Computed values

We ran DFT-PBEsol on RhP (space group P63/mmc) and found that its calculated energy band gap is 0.0 eV. In experiments on RhP (phase not stated), the band gap is 0 eV (a metal, no gap).

When YGa4AlP6 (space group P3m1) is calculated with r2SCANh, the calculated energy band gap is 1.8 eV.

We ran DFT-HSE06 on ScTiCu₄SiAl (space group P4/mmm, tetragonal) and found that its calculated energy band gap is 0.0 eV.

We ran r2SCAN+SOC on Pd₅Sn (space group C2/m, monoclinic) and found that its calculated energy band gap is 0.0 eV.

When Y2Sc2AlN5 (space group Immm) is calculated with DFT-HSE06, the calculated energy band gap is 1.3 eV.

When W₇Cu (space group C2/m, monoclinic) is calculated with DFT-HSE06, the calculated energy band gap is 0.0 eV.

We ran DFT-PBEsol on LiAlC₂O₆ (space group R-3, rhombohedral) and found that its calculated energy band gap is 4.6 eV.

We ran DFT-HSE06 on B₂PAs (space group Pmc2₁, orthorhombic) (biaxially strained by +2.4% in the (001) plane, cell otherwise fixed) and found that its calculated energy band gap is 1.4 eV.

We ran DFT-HSE06 on ZrWMoN2 (space group Cc) and found that its calculated energy band gap is 0.0 eV.

We ran CAM-B3LYP on Ag₂ScBO₄ (space group I-4, tetragonal) ([100]–[001] shear strain: +1.2%) and found that its calculated energy band gap is 5.6 eV.

We ran HSE12 on PdRu₇Si₄ (space group I-42m, tetragonal) (cell parameters taken from PdPt₇Si₄) and found that its calculated energy band gap is 0.0 eV.

When AlBiSe₃ (space group C2/m, monoclinic) is calculated with HSE06+D3(BJ), the calculated energy band gap is 1.6 eV.

We ran HSE12s on NbTiCN (space group P-6m2) (on the lattice of NbMoCN) and found that its calculated energy band gap is 0.0 eV.

We ran DFT-HSE06 on AgIn₂AlF₆ (space group Fm-3m, cubic) and found that its calculated energy band gap is 3.9 eV.

We ran PBEsol0 on Sr2V2O7 (space group C2/m) (on the lattice of Ba2V2O7) and found that its calculated energy band gap is 5.6 eV. In the lab, unstrained Sr2V2O7 (P-1) shows a band gap of 2.97 eV (powder, UV-visible absorption edge).

We ran GW (G₀W₀@r2SCAN) on Au₂ZnSiTe₄ (space group I-4, tetragonal) and found that its calculated energy band gap is 0.6 eV.

We ran DFT-HSE06 on tin(II) chloride (space group C2/m, monoclinic) and found that its calculated energy band gap is 2.8 eV. In experiments on SnCl2 (Pnma), the band gap is 3.9 eV (300 K, diffuse reflectance).

We ran HISS on TiNbCuAl5 (space group P4/mmm) and found that its calculated energy band gap is 0.0 eV.

We ran HISS+SOC on Ba2AuSb (space group P4/mmm) and found that its calculated energy band gap is 0.0 eV.

We ran DFT-HSE06 on Mg2ScAl3O8 (space group R-3m) and found that its calculated energy band gap is 6.4 eV.

When Ga₄NP₂As (space group P-4m2, tetragonal) is calculated with evGW@r2SCAN, the calculated energy band gap is 1.1 eV.

We ran DFT (LDA) on In₄BAs₂PSb₂ (space group Cm, monoclinic) (biaxially strained by -2.4% in the (001) plane, cell otherwise fixed) and found that its calculated energy band gap is 0.0 eV.

We ran DFT-HSE06 on InGaSTe2 (space group Cc) (-1.5% biaxial strain in the (001) plane) and found that its calculated energy band gap is 2.1 eV.

When B₂PSb (space group R3m, rhombohedral) is calculated with GW (G₀W₀@HSE06), the calculated energy band gap is 1.1 eV.

We ran DFT-HSE06 on Zr₂N₂Se (space group P6₃/mmc, hexagonal) (biaxially strained by +1% in the (0001) plane, cell otherwise fixed) and found that its calculated energy band gap is 1.1 eV.

We ran BLYP on LaZn₂Ga₃ (space group P6/mmm, hexagonal) and found that its calculated energy band gap is 0.0 eV.

We ran DFT-PBEsol on Ba₄Ge₃O₁₀ (space group I4/mmm, tetragonal) and found that its calculated energy band gap is 0.6 eV.

When V₇Ir (space group I4/mmm, tetragonal) is calculated with DFT-HSE06, the calculated energy band gap is 0.0 eV.

When TiZrCGe (space group P-6m2, hexagonal) is calculated with rev-vdW-DF2, the calculated energy band gap is 0.0 eV.

When Ti₂NiAl₃ (space group R-3m, rhombohedral) is calculated with DFT-r2SCAN, the calculated energy band gap is 0.0 eV.

We ran DFT-PBEsol on Hf₂WN₃ (space group Immm, orthorhombic) (cell parameters taken from Hf₂CrN₃) and found that its calculated energy band gap is 0.0 eV.

When InGa7Se6S2 (space group P3m1) is calculated with HSE06+D3(BJ), the calculated energy band gap is 1.8 eV.